Simulation summary

Within LAK, tetragonal In2AuSc3 (P4/mmm) is found to have a heat of formation of -0.57 eV/atom.
Within HSE06+D3, monoclinic PS (C2/c) (at 2 GPa) (remark: without LO-TO splitting) is found to have a maximum zone-center phonon frequency (no LO-TO splitting) of 496 cm-1.
rhombohedral TiS2 (R3m) was studied in rVV10, where its atomic volume equals 19.6 Å³/atom. When TiS2 (C2/m) is measured, the volume is 39.12 Å³/atom (diffraction).
monoclinic Al6P3SbAs2 (Cm) was studied in MACE-MPA-0 (machine-learned potential), where its heat of formation equals -0.47 eV/atom.
Within mBJ, CaSnN2 (I-42d) is found to have an electron effective mass of 0.38 m0.
VIr3 (Pm-3m) (-1.5% uniaxial strain along [001]) was studied in hybrid DFT (HSE06), where its min. optical phonon freq. at Γ (imag. as negative) equals 116.1 cm-1.
tetragonal Ga3La2Sr (P4/mmm) was studied in MACE-MPA-0 (machine-learned potential), where its compression modulus equals 41 GPa.
monoclinic MgCd2SeTe2 (Cm) was studied in DFT (r2SCAN), where its ⟨d_NN⟩ (Mg site, 4-fold coordination) equals 2.735 Å.
orthorhombic MoCo3N4 (Pmn2_1) was studied in DFT (r2SCAN) (remark: without LO-TO splitting), where its maximum zone-center phonon frequency (no LO-TO splitting) equals 680 cm-1.
tetragonal NbZrSe4 (I-4m2) (-0.5% uniaxial strain along [001]) was studied in PET-OMAD-S (machine-learned potential), where its E(ε) − E(0) equals 0.123 meV atom⁻¹ and its uniaxial stress (tension positive) equals -0.351 GPa.
Within DFT (PBEsol), Ba2MgS2I2 (I4/mmm) is found to have an atomic volume of 30.7 Å³/atom.
Within BEEF-vdW, trigonal Li2CaAs2 (P-3m1) is found to have an atomic volume of 21.8 Å³/atom.
Within DFT (r2SCAN), rhombohedral Sn4Ag2Pd (R-3m) is found to have a theoretical E_g of 0.00 eV.
vacancy-ordered double perovskite Rb2SnCl6 (Fm-3m) (-2% uniaxial strain along [001]) was studied in r2SCAN+D3(BJ), where its E(ε) − E(0) equals 0.591 meV atom⁻¹ and its uniaxial stress (tension positive) equals -0.317 GPa.
Within SevenNet-l3i5 (machine-learned potential), Rh2Ni4In2BC (I4/mmm) is found to have a min. optical phonon freq. at Γ (imag. as negative) of 17.02 cm-1.
rhombohedral Sr4SSe3 (R-3m) was studied in hybrid DFT (HSE06), where its theoretical E_g equals 3.12 eV.
cubic CuIrSc2 (Fm-3m) was studied in DFT (PBEsol), where its heat of formation equals -0.68 eV/atom.
monoclinic Ga2ZnSe2S2 (C2) was studied in SCAN+rVV10 (remark: doubtful: it includes the strain energy of another functional's geometry), where its heat of formation equals -0.78 eV/atom.
tetragonal In2AuSrGe (I4mm) (+1% uniaxial strain along [110]) was studied in PET-OMat-S (machine-learned potential), where its E(ε) − E(0) equals 0.526 meV atom⁻¹ and its uniaxial stress (tension positive) equals 0.626 GPa.
triclinic AlGa3In2P2As4 (P1) was studied in hybrid DFT (HSE06), where its theoretical E_g equals 1.41 eV.
HfSn2S4Se2 (Cm) was studied in rVV10, where its min. optical phonon freq. at Γ (imag. as negative) equals 41.60 cm-1.
monoclinic Ag6Si (C2/m) was studied in DFT (r2SCAN), where its density equals 9.451 g cm⁻³, its average nearest-neighbor distance equals 2.619 Å, its length of lattice vector a equals 9.627 Å, its lattice parameter b equals 4.545 Å, its c lattice constant equals 5.436 Å and its interaxial angle β in the conventional cell equals 93.96 °.
trigonal Ga2Cu2YLa (P-3m1) was studied in DFT (PBEsol) (remark: without LO-TO splitting), where its maximum zone-center phonon frequency (no LO-TO splitting) equals 204 cm-1.
Sr2PdCu (R3m) was studied in vdW-DF-cx, where its atomic volume equals 31.1 Å³/atom.
Within hybrid DFT (HSE06), monoclinic Ta2SrO6 (C2/m) is found to have a theoretical minimum direct energy gap of 5.805 eV. Experimentally, Ta2SrO6 (orthorhombic, Pnma) has a band gap of 4.4 eV.
Within DFT (PBEsol), Ta3Nb2Mo (Cmmm) is found to have an atomic volume of 17.1 Å³/atom.
trigonal Mg2CaAsP (P3m1) (1 + 1 superlattice) was studied in PET-MAD-S 1.6 (machine-learned potential), where its atomic volume equals 22.4 Å³/atom.
triclinic Mg6SO3Se2 (P1) (at 3 GPa) was studied in DFT (r2SCAN) (remark: doubtful: two programs disagree under PBEsol), where its minimum distance from S to its nearest neighbors equals 2.365 Å.
rhombohedral ScAuS2 (R-3m) was studied in DFT (r2SCAN), where its atomic volume equals 22.8 Å³/atom.
Within DFT (PBEsol), rhombohedral Ga7P4Sb3 (R3m) is found to have a heat of formation of -0.20 eV/atom.
monoclinic NaF2 (C2/m) was studied in DFT (r2SCAN), where its static dielectric constant κ equals 12.0.
Within rVV10, trigonal GeZr2S3Se3 (P3m1) is found to have an atomic volume of 23.6 Å³/atom.